Calculated properties

Q: What does WC give for rhombohedral Fe3Co3Si2 (No. 160) (-1.5% biaxial strain in the (0001) plane)?
A: The magnetic moment per atom is 1.28 Bohr magnetons per atom.
In experiments on unstrained Fe1.5Co1.5Si (alloy, Fm-3m), the saturation moment per atom is 1.405 μB (1.8 K, SQUID magnetometry).